First-principles data

Hf2ZrSe4Te2 (P3m1)
functional: r2SCAN+rVV10
density of states within about 0.2 eV of the Fermi level: 0.177 states/eV per atom

B-Ta2O5 (C2/c), +0.75% biaxial strain in the (010) plane
functional: PET-MAD-S 1.6 (machine-learned potential)
volume: 12.0 Å³/atom
measured: unstrained Ta2O5 (Pmmm): volume 12.73 Å³/atom (diffraction)

Cu5Mo (P6_322)
functional: DFT (r2SCAN)
volume: 12.3 Å³/atom

TiZrBa2O6 (P4/mmm), +1% biaxial strain in the (100) plane
functional: PET-MAD-S 1.6 (machine-learned potential)
energy relative to the unstrained cell: 2.856 meV/atom
mean in-plane stress, positive in tension: 3.252 GPa

Ag2BaSe2 (I4/mmm), +2% biaxial strain in the (001) plane
functional: DFT (PBE)
volume: 26.1 Å³/atom

InPdAu2 (Pmmm)
functional: DFT (PBE)
bulk modulus: 135 GPa

TaCaO3 (Pm-3m)
functional: WC
density of states within about 0.2 eV of the Fermi level: 0.228 states/eV per atom

MoTiS5 (Pmn2_1)
functional: DFT (PBEsol)
density of states within about 0.4 eV of the Fermi level: 0.444 states/eV per atom

Ge5SSeTe3 (Cm), +3% uniaxial strain along [010]
functional: DFT (r2SCAN)
remark: doubtful
hole mass (harmonic mean over directions): 0.190 m_e

VTeF2 (P4/mmm)
functional: WC
remark: not the ground state
formation energy: -1.89 eV/atom

PtCo3Fe2 (Cmmm), -3% uniaxial strain along [001]
functional: EAM (force field)
energy relative to the unstrained cell: 3.304 meV/atom
uniaxial stress, positive in tension: -3.100 GPa

TiSi2O6 (C222), +2.4% biaxial strain in the (100) plane
functional: DFT (LDA)
energy relative to the unstrained cell: 8.645 meV/atom
mean in-plane stress, positive in tension: 3.920 GPa